Computed values

Task: estimate the DFT-PBE result for ScMnNi2P2 [Pmc21] (remark: doubtful: it includes the strain energy of another functional's geometry).
Answer: E_f -0.85 eV/atom

Task: estimate the r2SCAN+rVV10 result for WMoTe4 [Pmma] (remark: doubtful: it includes the strain energy of another functional's geometry).
Answer: E_f -0.19 eV/atom

Task: estimate the DFT-r2SCAN result for PbSnSTe [Pmmn].
Answer: E_f -0.43 eV/atom

Task: estimate the DFT-PBE result for HfZrSiGeO8 [I-4].
Answer: E_f -2.78 eV/atom

Q: What does rSCAN give for ZnCd3TeSe2S [Cm] (remark: doubtful: it includes the strain energy of another functional's geometry)?
A: The E_f is -0.70 eV/atom.

Task: estimate the DFT-PBE result for Pd2SiGe [Pmc21] (remark: doubtful: it includes the strain energy of another functional's geometry).
Answer: E_f -0.47 eV/atom

Task: estimate the DFT-PBE result for Na2Te [Pnma].
Answer: E_f -0.91 eV/atom
In experiments on Na2Te (Fm-3m), the formation enthalpy is -1.207 eV/atom (298 K).

Task: estimate the DFT-PBEsol result for AlInGa2O6 [R3].
Answer: E_f -2.14 eV/atom

Q: What does DFT-r2SCAN give for Hf5Zr2N7 [R-3m]?
A: The E_f is -2.00 eV/atom.

Task: estimate the DFT-PBEsol result for InGaAl2O6 [Cm].
Answer: E_f -2.41 eV/atom

Q: What does DFT (LDA) give for MgHfTiO5 [Amm2] (remark: doubtful: it includes the strain energy of another functional's geometry)?
A: The E_f is -3.46 eV/atom.

Task: estimate the DFT-PBEsol result for ScAlO3 [C2/m].
Answer: E_f -3.36 eV/atom

Q: What does DFT (LDA) give for a sheet of HfTiS2Se2 [Pm] (1 monolayer) (remark: doubtful: it includes the strain energy of another functional's geometry)?
A: The E_f is -1.34 eV/atom.

Task: estimate the DFT (LDA) result for TiGeSi2N4O2 [P1] (remark: doubtful: it includes the strain energy of another functional's geometry).
Answer: E_f -1.62 eV/atom

Task: estimate the DFT-PBE result for Ge4STe3 [Cm].
Answer: E_f -0.11 eV/atom

Q: What does PET-OMat-S (machine-learned potential) give for In3Ga2P4As [R3m]?
A: The E_f is -0.27 eV/atom.

Q: What does PET-OMat-S (machine-learned potential) give for WMo2C3 [P-6m2]?
A: The E_f is -0.20 eV/atom.

Task: estimate the MS2 result for rock salt CaO (remark: doubtful: it includes the strain energy of another functional's geometry).
Answer: E_f -3.10 eV/atom
Measurements on it find a formation enthalpy of -3.29 eV/atom (298 K, Kubaschewski thermochemical tables).

Task: estimate the DFT (LDA) result for Ni2PAs [P-6m2] (remark: doubtful: it includes the strain energy of another functional's geometry).
Answer: E_f -0.39 eV/atom

Task: estimate the PET-OMat-S (machine-learned potential) result for TaMoN2 [P63/mmc].
Answer: E_f -0.84 eV/atom

Task: estimate the DFT-PBEsol result for defect chalcopyrite CdGa2Te4.
Answer: E_f -0.33 eV/atom

Task: estimate the WC result for PtNi3Al4 [P4/mmm] (remark: doubtful: it includes the strain energy of another functional's geometry).
Answer: E_f -0.74 eV/atom

Task: estimate the SevenNet-0+D3(BJ) (machine-learned potential) result for MgSn3O4 [I4mm].
Answer: E_f -1.60 eV/atom

Q: What does MACE-MPA-0 (machine-learned potential) give for HfTiC [Cmmm]?
A: The E_f is -0.66 eV/atom.

Q: What does DFT-r2SCAN give for a sheet of Bi4Sb2Te3S6 (remark: doubtful: it includes the strain energy of another functional's geometry)?
A: The E_f is -0.26 eV/atom.

Task: estimate the MACE-MPA-0 (machine-learned potential) result for Cu2TlTe2 [I4/mmm].
Answer: E_f -0.18 eV/atom
In experiments on it, the formation enthalpy is -94.31 kJ/mol (298 K, EMF of concentration cells).

Q: What does PET-OMAD-S (machine-learned potential) give for TaSnTe4 [P2/m] (remark: doubtful: it includes the strain energy of another functional's geometry)?
A: The E_f is -0.21 eV/atom.

Q: What does DFT-PBEsol give for In2PSb [P3m1]?
A: The E_f is -0.07 eV/atom.

Task: estimate the DFT-PBE result for ZrTiS4 [P21212].
Answer: E_f -1.31 eV/atom

Q: What does DFT-PBE give for MgHf2O5 [Cmcm] (remark: doubtful: it includes the strain energy of another functional's geometry)?
A: The E_f is -3.34 eV/atom.

Q: What does DFT-PBE give for defect chalcopyrite ZnGa2Se4 [I-4]?
A: The E_f is -0.64 eV/atom.

Q: What does DFT-PBE give for Na2Li2Se3S [P3m1]?
A: The E_f is -0.82 eV/atom.